According to PBE0, Bi₂Te₃ (P3̄m1) (under biaxial strain of +2% in the (0001) plane, other dimensions fixed) has a calculated energy gap of 1.6 eV. Experimentally, unstrained Bi2Te3 (rhombohedral) has a band gap of 0.15 eV (approximate). At the TASK level, Li3N (P6/mmm) shows a calculated energy gap of 1.9 eV. In experiments on Li3N (P6/mmm), the band gap is 2.2 eV (300 K). According to r2SCAN0, ZnSnP14 (Pnma) (+3% uniaxial strain along [010], other dimensions held) has a calculated energy gap of 2.7 eV. In the lab, unstrained ZnSnP14 (Pnma) shows a band gap of 1.6 eV. At the rVV10 level, C6H9NO4S (P21/c) shows a calculated energy gap of 3.6 eV. According to evGW0@r2SCAN, Na₃Ba₃As₂Bi (P6̄2m) (4.5 GPa) has a calculated energy gap of 1.4 eV. At the optB86b-vdW level, Fe₃CoMnNi (P4mm) (+1.6% (001) biaxial strain) shows a calculated energy gap of 0.0 eV. According to HSE06 hybrid DFT, La₃Y₂LuO₉ (P3m1) has a calculated energy gap of 5.0 eV. At the HSE06 hybrid DFT level, HfTi₅C₄ (P3m1) shows a calculated energy gap of 0.0 eV.